crystal & symmetry & case & method & result & lab value \\
\hline
orthorhombic Co$_{3}$Ce$_{2}$Ge$_{5}$ & Ibam, No. 72 & - & DFT-r2SCAN & mass density 8.16 g/cc; energy relative to competing phases 2 meV atom⁻¹; cohesive energy per atom 4.69 eV per atom; density of states at the Fermi level 0.65 per eV per atom & - \\
rhombohedral SrBa$_{2}$TeO$_{6}$ & R$\bar{3}$, No. 148 & - & an optimally tuned hybrid with spin-orbit coupling & calculated bandgap energy 6.17 eV & - \\
CaBe2Si2 & I4/mmm & - & DFT-r2SCAN & shear modulus G 33 GPa; Young's modulus of elasticity 88 GPa & - \\
Pb3(PF6)F5 & Amm2 & - & r2SCAN+rVV10 & mass density 6.74 g/cc; energy relative to competing phases 2 meV atom⁻¹; cohesive energy per atom 4.24 eV per atom & - \\
orthorhombic AuHgSCl & Pbcm, No. 57 & - & DFT-HSE06 & calculated direct band gap 3.00 eV & - \\
tetragonal Ni$_{2}$W$_{5}$Ta$_{2}$ & I4/mmm, No. 139 & - & DFT-r2SCAN & calculated bandgap energy 0.00 eV & - \\
orthorhombic SnRb$_{2}$As$_{2}$ & Ibam, No. 72 & - & DFT-PBE & V/N 38.0 A^3/atom & volume = 36.15 Å³/atom (diffraction) \\
triclinic FeLi$_{2}$O$_{3}$ & P$\bar{1}$, No. 2 & - & PBEsol+DMFT at 600 K & magnetic-ion share of the DOS at whichever edge of that gap has the smaller share 46 % & - \\
orthorhombic Fe$_{2}$CoS$_{6}$ & Pnnm, No. 58 & - & r2SCAN+rVV10 & mass density 4.91 g/cc; cohesive energy per atom 4.22 eV per atom; density of states at the Fermi level 0.274 per eV per atom & - \\
hexagonal Fe$_{2}$MnBa$_{3}$O$_{9}$ & P6$_{3}$mc, No. 186 & - & DFT-r2SCAN & V/N 12.6 A^3/atom & - \\
tetragonal CsN$_{5}$ & I4cm, No. 108 & - & DFT-HSE06 & formation energy 0.05 eV per atom & - \\
monoclinic RaSiI$_{6}$ & C2/c, No. 15 & - & r2SCAN+rVV10 & net magnetization 0.00 μB per atom & - \\
cubic AlLa$_{3}$I$_{3}$ & Pm$\bar{3}$m, No. 221 & - & DFT-r2SCAN & shear modulus G 21.3 GPa; Young's modulus of elasticity 54 GPa & - \\
tetragonal MnCuCs$_{2}$F$_{6}$ & I4/mmm, No. 139 & - & r2SCAN+U & V/N 16.4 A^3/atom & - \\
NaCaGaN2 & P2/m & - & r2SCAN+rVV10 & net magnetization 0.00 μB per atom & - \\
K2VAsO5 & P21/m & - & DFT-r2SCAN & formation energy -2.15 eV per atom & - \\
Ca2Ir2Si & C2/c & - & DFT-r2SCAN & mass density 8.11 g/cc; energy relative to competing phases -70 meV atom⁻¹; cohesive energy per atom 5.42 eV per atom; density of states at the Fermi level 0.23 per eV per atom & - \\
hexagonal RuZrSi & P$\bar{6}$2m, No. 189 & - & DFT-r2SCAN & V/N 15.9 A^3/atom & volume = 15.78 Å³/atom (diffraction) \\
Ti2N & R-3m & - & DFT-r2SCAN & V/N 12.5 A^3/atom & Ti2N (I41/amd): volume = 12.58 Å³/atom (diffraction) \\
Li2Mn2(SO4)3 & Cm & element: Li & the removal of an element (r2SCAN+U, with a rival that only a learned potential relaxed), in part estimated by learned potentials & energy above competing phases after complete Li removal 54 meV atom⁻¹; E$_{hull}$ after complete Li extraction 54 meV atom⁻¹ & - \\
orthorhombic Pb$_{2}$BaF$_{6}$ & Immm, No. 71 & - & DFT-r2SCAN & high-frequency dielectric constant ε$_{∞}$ (r2SCAN) 2.84 & - \\
trigonal Ta$_{2}$BS$_{2}$ & P$\bar{3}$m1, No. 164 & - & DFT-r2SCAN & mass density 8.47 g/cc; energy relative to competing phases 45 meV atom⁻¹; cohesive energy per atom 6.66 eV per atom; density of states at the Fermi level 0.26 per eV per atom & - \\
tetragonal Mn$_{2}$MgSr$_{2}$P$_{2}$O$_{2}$ & I4/mmm, No. 139 & - & DFT-r2SCAN & net magnetization 0.00 μB per atom & - \\
orthorhombic CrKI$_{3}$ & Pnma, No. 62 & - & DFT-PBE & maximum on-site magnetic moment 3.74 Bohr magnetons; magnetisation μ$_{0M}$ 0.26 T; absolute value of the spin polarization at E$_{F}$ 100 %; energy of the lowest non-ferromagnetic order relative to the ferromagnetic state 33 meV per magnetic atom & - \\
NaSbSe2 & Pc & - & r2SCANh & V/N 28.3 A^3/atom & - \\
MnP-type FeS & Pnma & - & r2SCAN+rVV10 & formation energy -0.50 eV per atom & FeS (troilite, P-62c): formation enthalpy = -100 kJ/mol (298.15 K) \\
Sr2OsO5 & C2/m & - & DFT-r2SCAN & mass density 6.94 g/cc; energy relative to competing phases -8 meV atom⁻¹; cohesive energy per atom 5.52 eV per atom & - \\
CeTa2B2 & Pmmn & no spin & DFT-PBE & mass density 12.04 g/cc; cohesive energy per atom 7.15 eV per atom; density of states at the Fermi level 0.67 per eV per atom & - \\
monoclinic TcNiNa$_{2}$O$_{4}$ & P2/m, No. 10 & - & r2SCAN+U & formation energy -1.72 eV per atom & - \\
KPd2As2 & I4/mmm & - & DFT-r2SCAN & shear modulus G 18 GPa; Young's modulus of elasticity 44 GPa & - \\
elpasolite BiNaCs$_{2}$F$_{6}$ & Fm$\bar{3}$m, No. 225 & - & DFT-r2SCAN & high-frequency dielectric constant ε$_{∞}$ (r2SCAN) 2.43 & - \\
cubic CeKCs$_{2}$Cl$_{6}$ & Fm$\bar{3}$m, No. 225 & - & DFT-r2SCAN & V/N 37.2 A^3/atom & - \\